Computed values

[PBE+D3] cubic calcium difluoride (CaF₂) (Fm3̄m): calculated minimum vertical band gap = 7.447 eV; vs expt.: smallest direct gap = 12.1 eV (far-UV reflectance)
[PBE+D3(BJ)] ScSbSe2Te (P2/m): calculated minimum vertical band gap = 0.944 eV
[PBE0@PBE] monoclinic Si₃Ge₃N₈ (Pm), (001) in-plane biaxial strain of -0.75%: calculated minimum vertical band gap = 5.689 eV
[PBE] orthorhombic Ba₂SrTi₃O₉ (Pmm2), uniaxial [010] strain of +2%: calculated minimum vertical band gap = 2.339 eV
[r²SCAN] tetragonal Sc₅In₂N₇ (I4/mmm), (001) in-plane biaxial strain of -2.25%: calculated minimum vertical band gap = 0.542 eV
[r2SCAN+rVV10] alpha-cadmium(II) sulfate: calculated minimum vertical band gap = 4.232 eV
[PBE] spinel zinc indate (Fd3̄m), uniaxial [001] strain of +1.2%: calculated minimum vertical band gap = 1.140 eV
[r2SCAN+rVV10+SOC] rhombohedral PbHgS₂ (R3̄m) (remark: doubtful: the gap is so narrow that the bands may be crossed or inverted): calculated minimum vertical band gap = 0.992 eV
[GW (G₀W₀@PBE)] macedonite (lead titanium oxide), (001) in-plane biaxial strain of +1%: calculated minimum vertical band gap = 3.715 eV
[LDA] Ag2ZnGeS4 (I-4), -1.5% biaxial strain in the (001) plane: calculated minimum vertical band gap = 0.812 eV; vs expt.: unstrained Ag2ZnGeS4 (tetragonal, I-42m): band gap = 2.5 eV
[HSE06@PBE] tetragonal arsenic(V) fluoride (AsF₅) (I4/m): calculated minimum vertical band gap = 6.316 eV
[GW (G₀W₀@PBE)] marcasite FeS2 (Pnnm): calculated minimum vertical band gap = 1.032 eV
[HSE06@PBE] cubic cadmium(II) selenide (CdSe) (F4̄3m), same cell size and shape as CdS: calculated minimum vertical band gap = 1.699 eV; vs expt.: unstrained CdSe (zincblende, F-43m): band gap = 1.7 eV (300 K)
[PBE+D3(BJ)] alpha-Bi₂SeO₅ (Aem2), (001) in-plane biaxial strain of -0.8%: calculated minimum vertical band gap = 2.877 eV
[r²SCAN] tetragonal Sn₂GeSiO₈ (I4̄): calculated minimum vertical band gap = 2.406 eV
[vdW-DF2] rhombohedral In₅Cl₉ (R3̄c): calculated minimum vertical band gap = 2.722 eV